Formula & Space group & Case & Method & Remark & Maximum zone-center phonon frequency (no LO-TO splitting) [cm⁻¹] & experimental value \\
\hline
GeSb$_{2}$Se$_{2}$Te$_{2}$ & R-3m & +2% biaxial strain in (10-10), no Poisson relaxation & r2SCAN meta-GGA & without LO-TO splitting & 172 & - \\
MgHg$_{2}$Pb$_{2}$S$_{5}$ & Imm2 & - & DFT (PBEsol) & without LO-TO splitting & 341 & - \\
ordered Al$_{0.75}$Ga$_{0.25}$ & Pm-3m & - & DFT-LDA & without LO-TO splitting & 296 & - \\
delafossite PdCoO$_{2}$ & R-3m & ε_[1-100] = +0.75%, uniaxial & DFT (PBEsol) & without LO-TO splitting & 686 & unstrained PdCoO2 (delafossite, R-3m): highest zone-centre phonon 730 cm⁻¹ (single crystal) \\
Au$_{5}$Ag & Cmmm & ε_[010] = -0.5%, uniaxial & PET-OMAD-S (machine-learned potential) & without LO-TO splitting & 150 & - \\
In$_{2}$AlSb$_{3}$ & Cm & - & HSE12s & without LO-TO splitting & 224 & - \\
SrPb5Te6 & C2/m & +1.5% biaxial strain in the (010) plane & DFT (PBEsol) & without LO-TO splitting & 123 & - \\
Cs2KIrO6 & Fm-3m & - & r2SCAN meta-GGA & without LO-TO splitting & 775 & - \\
K$_{2}$Li$_{2}$ZrSe$_{4}$ & C2/m & - & r2SCAN meta-GGA & without LO-TO splitting & 422 & - \\
Zr$_{6}$MnIn$_{2}$ & P-62m & - & r2SCAN meta-GGA & without LO-TO splitting & 228 & - \\
rhombohedral bismuth & - & ε_[1-100] = +1.5%, uniaxial & HSE12s & without LO-TO splitting & 115 & unstrained Bi (rhombohedral, R-3m): highest zone-centre phonon 90 cm⁻¹ (single crystal, 300 K, Raman scattering) \\
ZrPdGeSi & Pmn2$_{1}$ & - & PET-MAD-S 1.6 (machine-learned potential) & without LO-TO splitting & 322 & - \\
hexagonal gallium telluride & P6$_{3}$/mmc & shear strain of +1.8% between the [11-20] and [1-100] directions & rVV10 & without LO-TO splitting & 265 & GaTe (P63/mmc): highest zone-centre phonon 287 cm⁻¹ (by Raman spectroscopy, on a film) \\
wurtzite silicon carbide & - & ε_[11-20] = +0.5%, uniaxial & DFT (PBEsol) & without LO-TO splitting & 827 & unstrained SiC (3C (zinc blende), F-43m): highest zone-centre phonon 797.5 cm⁻¹ (292 K, FTIR reflectance) \\
MgAlGaSnAs4 & I-4 & at 4 GPa & HSE06 hybrid DFT & without LO-TO splitting & 362 & - \\
Ba$_{2}$ZnAl & P4/mmm & - & HSE06 hybrid DFT & without LO-TO splitting & 165 & - \\
SrPb$_{3}$S$_{4}$ & Cmmm & - & PET-OMat-S (machine-learned potential) & without LO-TO splitting & 234 & - \\
In$_{2}$NP & P3m1 & -0.75% isotropic strain within the (0001) plane & r2SCAN meta-GGA & without LO-TO splitting & 541 & - \\
MgY4Se7 & Cm & +1% uniaxial strain along [010] & DFT (PBEsol) & without LO-TO splitting & 247 & - \\
TiSi2C3 & P3m1 & at 10 GPa & DFT (PBEsol) & without LO-TO splitting & 916 & - \\
In$_{2}$Au$_{2}$Ag & P-3m1 & - & DFT (PBEsol) & without LO-TO splitting & 164 & - \\
Cd3Pt6CoNi2 & C2/m & - & r2SCAN meta-GGA & without LO-TO splitting & 226 & - \\
BaLaZn$_{2}$Si$_{2}$ & P-3m1 & -2% isotropic strain within the (0001) plane & SevenNet-l3i5 (machine-learned potential) & without LO-TO splitting & 278 & - \\
PbSiO3 & Pm-3m & -4.5% biaxial strain in the (001) plane & r2SCAN meta-GGA & without LO-TO splitting & 715 & - \\